Computed values

monoclinic ordered Ga0.5In0.5As0.25Sb0.75 [Pm] / optB88-vdW / volume: 31 Å³/atom
tetragonal hafnium tin oxide Hf3SnO8 [P-4m2] / DFT (LDA) / volume: 11 Å³/atom
orthorhombic TiPN3 [Amm2] / DFT (r2SCAN) / volume: 13 Å³/atom
LiRh2As [Fm-3m], at 6 GPa / optB88-vdW / volume: 13 Å³/atom
NiFe [C2/m], -0.75% biaxial strain in the (001) plane / SevenNet-l3i5 (machine-learned potential) / volume: 11 Å³/atom; vs lab value: unstrained NiFe (P4/mmm): volume 11.49 Å³/atom (diffraction)
monoclinic ordered Ga0.75Al0.25N [Pm], 16 GPa / DFT (PBEsol) / volume: 10 Å³/atom
orthorhombic cesium yttrium cadmium selenide CsYCdSe3 [Cmcm], +2% equibiaxial strain in (010) / AM05 / volume: 33 Å³/atom; vs lab value: unstrained CsYCdSe3 (Cmcm): volume 30.91 Å³/atom (153 K, diffraction)
Ag3AsSe3 [R3c], at 6 GPa / DFT (r2SCAN) / volume: 21 Å³/atom; vs lab value: Ag3AsSe3 (R3c) at ambient pressure: volume 23.06 Å³/atom (diffraction)
orthorhombic ZrGe3O8 [C222], -0.5% equibiaxial strain in (001) / rigid-ion Morse (force field) / volume: 11 Å³/atom
cubic YPtBi intermetallic [F-43m] / vdW-DF2 / volume: 28 Å³/atom
Al5N2PAs2 [R3m], -2.4% uniaxial strain along [0001] / PET-OMAD-S (machine-learned potential) / volume: 17 Å³/atom
tetragonal lanthanum yttrium gallium oxide LaYGa2O6 [P4/mmm], 3 GPa / PET-OMat-S (machine-learned potential) / volume: 11 Å³/atom
trigonal ordered Hg0.5Mg0.5S [P3m1], uniaxial strain ∥ [0001]: +2% / BLYP / volume: 27 Å³/atom
Pd2Ni2GeSi3 [Pm], +2% biaxial strain in the (001) plane / DFT (PBEsol) / volume: 14 Å³/atom
orthorhombic LuCsSeTe [Pmm2] / DFT (PBE) / volume: 47 Å³/atom
tetragonal AuAg9InSn intermetallic [P4mm], uniaxial strain ∥ [001]: -2% / DFT (PBE) / volume: 19 Å³/atom